{"formula": "MoVNbSc", "sg": "Pm", "case": "uniaxial strain ∥ [100]: +0.75%", "xc": "PW91", "calculated energy band gap [eV]": 0.0}
{"formula": "InSbPAs", "sg": "Pmm2", "xc": "DFT (PBEsol)", "mass per unit volume [g/cm3]": 6.363, "avg. NN distance r_NN [Å]": 2.721, "unit cell dimension a [Å]": 3.981, "b-axis lattice constant [Å]": 5.551, "length of lattice vector c [Å]": 4.045, "Sb-site bond length averaged over the 4 nearest neighbours [Å]": 2.741}
{"formula": "NbPb2ScO6", "sg": "Amm2", "case": "under biaxial strain of +2% in the (001) plane", "xc": "DFT (PBEsol)", "total (electronic + ionic) dielectric constant": 61}
{"formula": "FeSi-type ruthenium monosilicide", "xc": "DFT (PBE)", "mean atomic volume [Å3/atom]": 13}
{"formula": "Pt2Co3Mn3", "sg": "P-4m2", "case": "uniaxial strain ∥ [001]: +0.5%", "xc": "DFT (PBE)", "magnetic moment per atom [μB/atom]": 1.8}
{"formula": "Sn3Pt2", "sg": "P6_3/mmc", "xc": "DFT (PBEsol)", "near-Fermi-level density of states (DOS, window half-width ≈ 0.2 eV) [states/eV per atom]": 0.334, "arithmetic mean of the Voigt and Reuss shear moduli [GPa]": 32.83, "VRH Young's modulus [GPa]": 90.22, "elastic tensor component C11 [GPa]": 164.8, "elastic tensor component C12 [GPa]": 108.6, "elastic tensor component C13 [GPa]": 80.60}
{"formula": "GaInS3", "sg": "C2/m", "case": "under biaxial strain of -2% in the (100) plane", "xc": "PBE0@PBE", "calculated minimum direct band gap [eV]": 2.577, "measured": "unstrained GaInS3 (P61): band gap = 2.73 eV (imaging spectroscopic ellipsometry)"}
{"formula": "CoAg", "sg": "R-3m", "case": "spins alternating (0001) planes", "xc": "WC", "mean atomic volume [Å3/atom]": 14}
{"formula": "Ti2AlN", "sg": "P63/mmc", "case": "-2.4% biaxial strain in the (0001) plane", "xc": "DFT (PBE)", "near-Fermi-level density of states (DOS, window half-width ≈ 0.2 eV) [states/eV per atom]": 0.457, "E_strained − E_unstrained [meV/atom]": 16.42, "average of the two in-plane principal stresses (tension taken as positive) [GPa]": -8.698}
{"formula": "Pd2AuLi", "sg": "Fm-3m", "xc": "r2SCAN meta-GGA", "mean atomic volume [Å3/atom]": 15}
{"formula": "V2CaAs2", "sg": "P-3m1", "xc": "PBEsol+SOC", "near-Fermi-level density of states (DOS, window half-width ≈ 0.2 eV) [states/eV per atom]": 0.486}
{"formula": "MoW2S5Se", "sg": "Cm", "xc": "PBE+D3(BJ)", "shortest W–neighbor distance in the first coordination shell [Å]": 2.393, "distance from W to its farthest first-shell neighbor [Å]": 2.528}
{"formula": "GaIn3Sc2N6", "sg": "Cm", "case": "under biaxial strain of +1.2% in the (001) plane", "xc": "DFT (PBEsol)", "mean atomic volume [Å3/atom]": 12}
{"formula": "calcium iodide (CaI2)", "case": "2D form", "xc": "r2SCAN meta-GGA", "directionally averaged hole effective mass (harmonic mean) [m_e]": 0.613}
{"formula": "Li2AgPb", "sg": "F-43m", "xc": "PET-OMAD-S (machine-learned potential)", "arithmetic mean of the Voigt and Reuss shear moduli [GPa]": 15.52, "VRH Young's modulus [GPa]": 41.66, "elastic tensor component C11 [GPa]": 49.04, "elastic tensor component C12 [GPa]": 41.53, "elastic tensor component C44 [GPa]": 35.70, "Poisson's ratio (Hill)": 0.342}
{"formula": "L10 AgAu", "sg": "P4/mmm", "xc": "DFT (PBE)", "mean atomic volume [Å3/atom]": 18}
{"formula": "NiCo3Si4", "sg": "R3", "case": "uniaxial strain ∥ [0001]: +1.2%", "xc": "DFT-LDA", "unit cell dimension a [Å]": 6.158, "length of lattice vector c [Å]": 7.694, "mass per unit volume [g/cm3]": 6.857, "avg. NN distance r_NN [Å]": 2.292, "shortest Ni–neighbor distance in the first coordination shell [Å]": 2.309, "distance from Ni to its farthest first-shell neighbor [Å]": 2.700}
{"formula": "InAlN2", "sg": "Pm", "case": "56% unlike-species pairs, Pm ordering", "xc": "SCAN", "remark": "doubtful: the cells may differ in a second way, such as a distortion that only some of them made, so their differences needn't come from the stated change", "calculated energy band gap [eV]": 1.6, "measured": "Al0.5In0.5N (alloy, wurtzite, P63mc): optical gap = 2.56 eV (film, sputtered on sapphire, degenerate n-type 10^20-10^21 cm-3, Burstein-Moss shifted)"}
{"formula": "GaInAs2", "sg": "P3m1", "case": "at 6 GPa", "xc": "DFT (PBEsol)", "mean atomic volume [Å3/atom]": 23}
{"formula": "NiFeZnO4", "sg": "Imma", "xc": "optB88-vdW", "remark": "doubtful: it includes the strain energy of another functional's geometry", "E_f [eV/atom]": -1.5}
{"formula": "Ti3W3Ir2", "sg": "Pmm2", "case": "+2.4% biaxial strain in the (001) plane", "xc": "r2SCAN meta-GGA", "mean atomic volume [Å3/atom]": 16}
{"formula": "sodium ferrate (Na2FeO4)", "sg": "Cmcm", "case": "under biaxial strain of -1.6% in the (001) plane", "xc": "DFT (PBE)", "unit cell dimension a [Å]": 5.809, "b-axis lattice constant [Å]": 9.198, "length of lattice vector c [Å]": 7.295, "mass per unit volume [g/cm3]": 2.826, "avg. NN distance r_NN [Å]": 1.856, "shortest Fe–neighbor distance in the first coordination shell [Å]": 1.643, "measured": "Na2FeO4 (Cmcm): a = 5.675, b = 9.349, c = 7.16 Å (powder, diffraction cell quoted from ICSD 50478, on the paper's own axes)"}
{"formula": "Pb3ZrTi2O9", "sg": "Pmm2", "case": "-1% biaxial strain in the (001) plane", "xc": "HSEsol", "calculated energy band gap [eV]": 3.3}
{"formula": "B2 NiAl", "case": "under biaxial strain of +1.5% in the (111) plane", "xc": "EAM (force field)", "mean atomic volume [Å3/atom]": 12, "measured": "unstrained NiAl (Pm-3m): volume = 11.96 Å³/atom (diffraction)"}
{"formula": "ScFeGe", "sg": "P-62m", "case": "spins ferromagnetic", "xc": "LAK", "near-Fermi-level density of states (DOS, window half-width ≈ 0.4 eV) [states/eV per atom]": 0.469, "near-E_F spin polarization [%]": -34.14, "maximum spin magnetic moment on a single atom [Bohr magnetons]": 3.032, "measured": "ScFeGe (P-62m): ordered moment = 0.53 μB (for Fe, at 4 K, by neutron diffraction, on a single crystal)"}
{"formula": "GaNi2BaSi", "sg": "I4mm", "xc": "DFT (PBE)", "mean atomic volume [Å3/atom]": 20}
{"formula": "Ga4InAs5", "sg": "Imm2", "xc": "SevenNet-l3i5 (machine-learned potential)", "incompressibility [GPa]": 57}
{"formula": "2H-SiGe", "case": "uniaxial strain ∥ [11-20]: +2.4%", "xc": "PET-OMAD-S (machine-learned potential)", "remark": "without LO-TO splitting", "top zone-centre optical mode [1/cm]": 395, "measured": "Si0.5Ge0.5 (diamond-type random alloy, Fd-3m): highest zone-centre phonon = 490 cm⁻¹ (film, 300 K, Raman scattering)"}
{"formula": "NbInS4", "sg": "I-4", "xc": "B3LYP", "calculated energy band gap [eV]": 2.1}
{"formula": "Re2ZrO8", "sg": "P-3m1", "case": "keeping the ZrMo2O8 lattice", "xc": "PBE+D3(BJ)", "remark": "doubtful", "avg. NN distance r_NN [Å]": 1.805, "Re-site bond length averaged over the 4 nearest neighbours [Å]": 1.785}
{"formula": "Sb2STe2", "case": "2D form, strained +0.75% along both in-plane axes", "xc": "DFT (PBEsol)", "calculated energy band gap [eV]": 0.8}
{"formula": "Mn2CrSe3", "sg": "C2/m", "xc": "DFT (PBEsol)", "E_f [eV/atom]": -0.3}